| Formula | Symmetry | System | Method | Remark | Result | experiment |
|---|---|---|---|---|---|---|
| Co1 Cr1 Si2 | P2₁ | - | DFT (PBE) | - | shortest nearest-neighbor distance 2.273 Å | - |
| H4MnO2Cl2 | C2/m | Se substituting for Cl, 1 in 8 | DFT (PBEsol) | not the ground state | M_tot per cell 19 μB; largest on-site spin moment 4.447 μB | - |
| Cu5 W1(101̄0) surface | P6₃22 | 7.7 Å film | MACE-MPA-0 (machine-learned potential) | - | γ_surf 2.05 J m-2 | - |
| CdHgS2 | P3m1 | (11-20) surface, 8.3 Å film | PET-MAD-S 1.6 (machine-learned potential) | - | γ_surf 0.31 J m-2 | - |
| In4 Li5(101̄0) surface | P3̄m1 | 8.2 Å film | DFT (PBEsol) | doubtful: the cells may differ in a second way, such as a distortion that only some of them made, so their differences needn't come from the stated change | average nearest-neighbour interatomic distance 2.840 Å; film thickness measured between the outermost atomic centers 7.904 Å; shortest nearest-neighbor distance 2.749 Å | - |
| Ti2CO | R-3m | - | RPBE | - | electronic DOS in a window of about ±0.2 eV centered on the Fermi energy 0.417 states/eV per atom | - |
| Al2 Ga3 In1 N6 | P3m1 | Cd-for-Al substitution (CdAl) (site 1 of 2), 1 in 6 | MACE-MPA-0 (machine-learned potential) | - | ΔE_sub 4.16 eV | - |
| Ge4 Nb1 Si2 Ta2 | C222 | - | DFT (PBE) | - | formation energy -0.33 eV/atom | - |
| Hf1 Mo1 O5(100) surface | Pmn2₁ | 9.6 Å film | DFT (PBEsol) | - | E_vac − E_CBM 5.47 eV | - |
| N2 O1 Si2 | - | (110)-oriented slab, about 9 Å thick, with Sb for the outermost N | DFT (PBEsol) | - | valence band maximum below the vacuum level 4.98 eV | - |
| Cd2 Pb1 S5 Sn2 | I4/mmm | - | PET-OMat-S (machine-learned potential) | - | formation energy -0.46 eV/atom | - |
| tetragonal TlInTe2 | I4/mcm | - | PET-OMat-S (machine-learned potential) | - | compression modulus 18 GPa | bulk modulus = 19.4 GPa (tetragonal TlSe-type (B37), powder, high-pressure synchrotron XRD) |
| GeSiN2O | P21 | S substituting for N (next to 2 Ge and 1 Si), 12.5% S | DFT (LDA) | - | M_tot per cell 1 μB; largest on-site spin moment 0.283 μB | - |
| SOD-MgO | - | - | DFT (PBEsol) | - | theoretical largest eigenvalue gap in the neighborhood of the Fermi level 2.801 eV; theoretical E_LUMO − E_HOMO 2.801 eV | MgO (Fm-3m): band gap = 7.67 eV (ground-state structure, not zinc-blende; at Γ) |
| kesterite-type Cu₂ZnSnS₄ | - | neutral Zn-on-Sn antisite defect (ZnSn), 32-atom cell, from the pure elements | MACE-MPA-0 (machine-learned potential) | - | defect formation energy -0.14 eV | - |
| Ge1 O2 | I4₁/amd | - | DFT (PBEsol) | - | V/N 10.5 Å³ per atom | Ge1 O2 (P42/mnm): volume = 9.23 Å³/atom (diffraction) |